Simulation summary

| Crystal | Space group | System | Theory | Volume [Å³ per atom] | experiment |
|---|---|---|---|---|---|
| Ce2O2Te | P-3m1 | - | TM | 20.8 | Ce2O2Te (I4/mmm): volume = 21.38 Å³/atom (diffraction) |
| Sr₂Ca₂Mg₂P₂BiSb | Cm, #8 | - | PET-OMAD-S (machine-learned potential) | 28.0 | - |
| VWO5 | Amm2 | - | MACE-MPA-0 (machine-learned potential) | 13.4 | - |
| cubic perovskite SrSiO₃ | - | -0.8% uniaxial strain parallel to [110] | GGA-PBEsol | 9.7 | unstrained SrSiO3 (C2/c): volume = 14.92 Å³/atom (293 K, diffraction) |
| strontium aluminum fluoride (SrAlF₆) | Fm3̄m, #225 | under biaxial strain of +3.6% in the (001) plane | GGA-PBEsol | 19.7 | - |
| Mg₂ZnCd₃S₂Se₄ | P1, #1 | - | GGA-PBEsol | 25.2 | - |
| ordered CdTe₀.₅S₀.₅ | P4̄m2, #115 | - | GGA-PBEsol | 29.2 | - |
| CuPt-ordered InAlP2 | R3m | +1% uniaxial strain along [0001] | MACE-MPA-0 (machine-learned potential) | 23.7 | - |
| TaB | Cmcm | +0.8% biaxial strain in the (001) plane | LDA | 11.1 | unstrained TaB (Cmcm): volume = 11.21 Å³/atom (diffraction) |
| CeAgGe | P63mc | - | PET-OMat-S (machine-learned potential) | 23.1 | volume = 22.98 Å³/atom (diffraction) |
| cesium lutetium fluoride (CsLu₂F₇) | Cmmm, #65 | - | SevenNet-0 (machine-learned potential) | 17.0 | - |
| Ti3S3Se2Te | R3 | at 2 GPa | HSE06+D3(BJ) | 19.1 | - |
| fct FePt | - | +2% uniaxial strain parallel to [100] | MEAM (force field) | 13.4 | unstrained FePt (P4/mmm): volume = 13.80 Å³/atom (diffraction) |
| wurtz-stannite MgCu₂SiSe₄ | - | -2.4% uniaxial strain parallel to [010] | r2SCAN+D3(BJ)-ATM | 21.5 | unstrained MgCu2SiSe4 (Pmn21): volume = 21.98 Å³/atom (293 K, diffraction) |
| copper hafnium phosphide (CuHfP₂) | P4/nmm, #129 | - | MS2 | 14.6 | - |
| Fe2AsPTe2 | P-1 | - | GGA-PBEsol | 16.7 | - |
| ordered ZnSe₀.₅Te₀.₅ | P3m1, #156 | - | r²SCAN | 25.6 | - |
| KBaYWO6 | F-43m | - | r²SCAN | 14.5 | - |
| double perovskite Sr2AlTaO6 | Fm-3m | +3% biaxial strain in the (110) plane | optB88-vdW | 12.5 | - |
| MgCdZn2TeSe3 | Cm | - | PET-OMAD-S (machine-learned potential) | 26.1 | - |
| AlIn5P6 | P-31m | - | HSE06 | 20.1 | - |
| cubic Laves phase TiCo₂ | - | under biaxial strain of +3% in the (110) plane | r²SCAN | 12.3 | unstrained TiCo2 (Fd-3m): volume = 12.55 Å³/atom (diffraction) |
| intermetallic SrPd₂In | P6₃/mmc, #194 | +1% uniaxial strain parallel to [112̄0] | PET-OMat-S (machine-learned potential) | 24.3 | - |
| L10 CdPt | - | - | HSE06 | 17.1 | - |
| Na2ScAsS4 | P2/m | - | GGA-PBEsol | 19.7 | - |
| LaRu₂Si₂N | I4/mmm, #139 | -1.5% uniaxial strain parallel to [110] | optB88-vdW | 16.2 | - |
| Cu₂ZnSnSe₂S₂ | Pmn2₁, #31 | - | r2SCAN0 | 21.4 | - |
| La2Rh | P-3m1 | - | SCAN | 34.6 | - |
| vanadium sulfide (V₃S₂) | I4/mmm, #139 | - | r2SCAN+rVV10 | 14.6 | - |
| GeSi₅C₅Sn | P3m1, #156 | under 20 GPa | GFN1-xTB (tight binding) | 11.8 | - |
| intermetallic Ni₂CoGa | F4̄3m, #216 | - | r²SCAN | 11.3 | - |
| copper mercury indium telluride (Cu₃Hg₂In₃Te₈) | P4̄, #81 | - | r²SCAN | 31.5 | - |